First-principles data

crystal	space group	case	observed	theory	result
hcp Li	P63/mmc	+3% uniaxial strain along [0001], other dimensions held	unstrained Li (Im-3m): plasma energy = 6.4 eV (Drude fit to optical data), plasma energy = 6.4 eV (by fitting optical data)	PBE	density of states within about 0.2 eV of the Fermi level 0.482 states/eV per atom; mean Fermi velocity 7.920 10⁵ m/s; Drude plasma energy (mean over directions) 6.553 eV; Drude plasma energy (in the basal plane) 6.647 eV; Drude plasma energy (along c) 6.361 eV; resistivity times mean free path, ρλ (mean over directions) 9.750 10⁻¹⁶ Ω m²
ZrWN	P4/nmm	-	-	PBE	density of states within about 0.2 eV of the Fermi level 0.915 states/eV per atom
GaAuLi2	F-43m, No. 216	-	-	optB88-vdW	density of states within about 0.2 eV of the Fermi level 0.305 states/eV per atom; mean Fermi velocity 10.11 10⁵ m/s
L12 Ir3Zr	Pm-3m, No. 221	+1.5% isotropic strain within the (001) plane	-	PBEsol	density of states within about 0.2 eV of the Fermi level 0.675 states/eV per atom; mean Fermi velocity 5.270 10⁵ m/s; Drude plasma energy (mean over directions) 6.210 eV; Drude plasma energy (in the basal plane) 6.120 eV; Drude plasma energy (along c) 6.385 eV; resistivity times mean free path, ρλ (mean over directions) 7.781 10⁻¹⁶ Ω m²